enargite (Cu3AsS4): calculated and measured properties

Band gap
- calculated, SCAN: 0.00 eV
- calculated, rev-vdW-DF2: 0.00 eV
- calculated, PBEsol+D3(BJ): 0.00 eV
- calculated, PBE+D3(BJ): 0.00 eV
- calculated, HISS: 1.39 eV
- calculated, DFT-PBEsol: 0.00 eV
- calculated, r2SCANh: 0.97 eV
- calculated, hybrid DFT (HSE06): 0.95 eV
- calculated, HSE06+D3: 1.40 eV
- calculated, r2SCAN+rVV10: 0.18 eV
- calculated, HSE06 with spin-orbit coupling: 0.94 eV
- calculated, DFT (LDA): 0.00 eV
- calculated, DFT-PBE: 0.00 eV
- calculated, DFT (r2SCAN): 0.16 eV
- experiment: 1.24 eV
- experiment: 1.36 eV
- experiment: 1.28 eV (enargite)
- experiment: 1.3 eV (enargite)

Direct gap
- calculated, r2SCANh: 0.97 eV
- calculated, hybrid DFT (HSE06): 0.94 eV
- calculated, PBEsol0: 1.71 eV
- calculated, HSE06+D3: 1.40 eV
- calculated, r2SCAN+rVV10: 0.18 eV
- calculated, DFT (r2SCAN): 0.16 eV
- calculated, QSGW with the vertex: 0.92 eV
- calculated, HSEsol: 1.23 eV
- calculated, HSE12s: 1.68 eV
- experiment: 1.44 eV (smallest direct gap, optical and photocurrent spectra)

Density
- calculated, r2SCAN+rVV10: 4.58 g/cm³
- calculated, hybrid DFT (HSE06): 4.43 g/cm³
- calculated, r2SCANh: 4.52 g/cm³
- calculated, DFT-PBEsol: 4.605 g/cm³
- calculated, HSEsol: 4.6 g/cm³
- calculated, HSE06+D3: 4.65 g/cm³
- calculated, DFT-PBE: 4.338 g/cm³
- calculated, DFT (r2SCAN): 4.52 g/cm³
- experiment: 4.4 g/cm³ (enargite, mineral, specific gravity)
- experiment: 4.5 g/cm³ (enargite, specific gravity)
- experiment: 4.44 g/cm³ (enargite)
- experiment: 4.45 g/cm³ (enargite, natural mineral)